DFT results

1. rock-salt BaTe (Fm-3m): DFT (PBEsol) a 6.949 Å, D_calc 5.244 g/cm^3, avg. NN distance r_NN 3.474 Å, shortest bond length from Te to its first coordination sphere 3.474 Å, d_max from Te to its first coordination shell 3.474 Å; vs measured: a = 6.99 Å (powder, X-ray diffraction), density = 5.13 g/cm³ (298 K)
2. AlGa3O6 (Cm): DFT (PBEsol) D_calc 5.389 g/cm^3, avg. NN distance r_NN 1.857 Å, a 12.15 Å, unit-cell edge length b 3.006 Å, length of lattice vector c 5.774 Å, β angle of the conventional unit cell 104.0 deg
3. LiLu2Pt (Fm-3m), under uniaxial strain of +1.6% in the [001] direction: DFT-LDA near-Fermi-level density of states (DOS, window half-width ≈ 0.2 eV) 0.710 states/eV per atom, average Fermi velocity 3.135 10⁵ m/s
4. Sc3InGaN5 (Cm): DFT (PBE) hole eff. mass (directional harmonic avg.) 0.498 mₑ
5. Cd5SeTe4 (Imm2): DFT (PBEsol) formation energy from the elements -0.41 eV/atom
6. MgZn5O6 (Cm), +1.2% uniaxial strain along [100]: DFT (PBE) a 17.24 Å, unit-cell edge length b 3.272 Å, length of lattice vector c 5.254 Å, D_calc 5.012 g/cm^3, avg. NN distance r_NN 1.997 Å, shortest bond length from Mg to its first coordination sphere 1.982 Å
7. ScTaB4 (Pmmm), constrained to the ScVB4 lattice: DFT (PBE) theoretical band gap 0.00 eV
8. tetragonal LaC2 (I4/mmm): vdW-DF-cx near-Fermi-level density of states (DOS, window half-width ≈ 0.2 eV) 0.321 states/eV per atom, average Fermi velocity 7.654 10⁵ m/s
9. Lu2GaScSe6 (P-6m2): DFT-LDA D_calc 6.204 g/cm^3, avg. NN distance r_NN 2.596 Å, a 4.256 Å, length of lattice vector c 16.01 Å, average first-shell bond length around the Se site 2.639 Å
10. BaSrRu2O6 (Imm2): revPBE net magnetic moment μ 0.38 μB/atom
11. W7Mo (C2/m), (001)-plane biaxial strain: +1.2%: DFT (PBEsol) near-Fermi-level density of states (DOS, window half-width ≈ 0.2 eV) 0.494 states/eV per atom, energy difference ΔE with respect to the unstrained lattice 7.823 meV atom⁻¹, avg. in-plane stress (+ = tension) 6.512 GPa
12. HfSiGe2 (R3m): LDA+SOC (remark: doubtful) near-Fermi-level density of states (DOS, window half-width ≈ 0.2 eV) 0.316 states/eV per atom